Simulation summary

r2SCAN meta-GGA run on cobalt distannide (CoSn₂) (space group C2/m), (112) surface finished: work function = 4.20 eV
r²SCAN+U run on Gd2MoO6 (space group I41/acd), element: O, face: (1 1 0) finished: energy of a vacancy of O in a face = 3.16 eV
r²SCAN+D4 run on Nb₅Se₂ (space group I4/mmm) finished: energy of formation = -0.53 eV/atom
r²SCANh run on Y₄Bi₈Ta₃NbO₂₈ (space group P2/m) finished: theoretical band gap = 2.95 eV
r2SCAN meta-GGA run on TbNi₄Si(221) slab (space group Cmmm), spin-unpolarized finished: work function = 3.91 eV
DD-r²SCANH with spin-orbit coupling run on Li₄Sn₃Se₈ (space group R3̄m) finished: theoretical band gap = 1.32 eV
r2SCAN meta-GGA run on La6Fe9Al5 (space group I4/mcm) finished: density = 5.90 g/cm³, energy above competing phases = 35 meV/atom, cohesive energy = 4.38 eV/atom, states at Fermi level = 0.87 per eV per atom
r2SCAN meta-GGA run on Sc₂Fe₃Al(213̄0) slab (space group P6₃/mmc) finished: work function = 3.65 eV
r2SCAN meta-GGA run on YScO2(O2) (space group Cm) finished: static permittivity = 12.9
r²SCAN+U run on Ti₂VO₅ (space group Cc) finished: energy of formation = -3.02 eV/atom
HSE06 hybrid DFT run on Hf₄PdC₃ (space group R3̄m) finished: density = 12.56 g/cm³, energy above competing phases = 63 meV/atom
r²SCAN+rVV10 run on Zn5Se4S (space group R3m), (01-120) surface finished: semilocal electron affinity = 4.05 eV, semilocal ionisation energy = 5.94 eV
r²SCAN+rVV10 run on MgCu2-type ZrW₂ finished: energy of formation = -0.12 eV/atom
PBE0 run on Na₂Ca₃Si₃O₁₀ (space group C2/c) finished: volume = 13.2 Å³/atom; vs measured: volume = 13.76 Å³/atom (diffraction)
r2SCAN meta-GGA run on PrMoO4 (space group C2/c) finished: bulk modulus = 136 GPa
r2SCAN meta-GGA run on K₃BiAs₆Se₁₂ (space group P3̄), neutral selenium monovacancy finished: change of the net moment by a vacancy = 0.00 μB
r2SCAN meta-GGA run on Ca2Fe2N3 (space group C2/m), (11-1) surface finished: surface energy = 1.00 J/m2
r2SCAN meta-GGA run on AlB2-type manganese diboride (space group P6/mmm) finished: energy of formation = -0.34 eV/atom; vs measured: formation enthalpy = -94.14 kJ/mol, or -0.3252 eV/atom (298 K)
r2SCAN meta-GGA run on MoCr₄ (space group I4/m) finished: largest atomic moment = 2.32 μB, magnetisation = 0.00 T, size of the spin polarisation at Fermi level = 0.00 %, lead of parallel spins over the best other order = -226 meV per magnetic atom
r2SCAN meta-GGA run on Sc2Ta2C3 (space group R-3m) finished: density = 8.62 g/cm³, energy above competing phases = 11 meV/atom, cohesive energy = 7.42 eV/atom, states at Fermi level = 0.20 per eV per atom
r2SCAN meta-GGA run on Ag₄Bi₂O₅(101) slab (space group Pnna) finished: ionization energy = 4.85 eV
r²SCAN+rVV10 run on Sb₂O₂Te (space group I4/mmm) finished: energy of formation = -0.83 eV/atom
r2SCAN meta-GGA run on Ca₃Ir(010) slab (space group Pnma) finished: surface energy = 0.55 J/m2
DD-r²SCANH with spin-orbit coupling run on NaIn₃As₂Se₂ (space group P4̄m2) finished: theoretical band gap = 1.21 eV
r2SCAN meta-GGA run on ThSbTe (space group P4/nmm) finished: volume = 30.3 Å³/atom
RPBE run on ZrZn₁₁(100) slab (space group I4₁/amd) (remark: relaxed again to a volume 8% larger than its try's) finished: adsorption energy of O by RPBE = -0.33 eV, adsorption energy of CO by RPBE = -0.78 eV, adsorption energy of O less that of CO by RPBE = 0.45 eV
r²SCAN+rVV10 run on Dy₃Ag₆Sn₅(130) slab (space group Immm) finished: surface energy = 1.05 J/m2
r2SCAN meta-GGA run on ZrNiAl-type HoPdAl finished: energy of formation = -0.92 eV/atom
DFT (PBEsol) run on YTa3N6 (space group P21/m) finished: density = 10.64 g/cm³, energy above competing phases = 60 meV/atom
r2SCAN meta-GGA run on rutile stannic oxide finished: bulk modulus = 208 GPa; vs measured: bulk modulus = 212.3 GPa (rutile)
r²SCAN+rVV10 run on FeCo₈ (space group I4/mmm) finished: net moment = 2.02 μB/atom
r²SCAN+rVV10 run on Y3AlN (space group Pm-3m), (110) surface finished: surface energy = 1.63 J/m2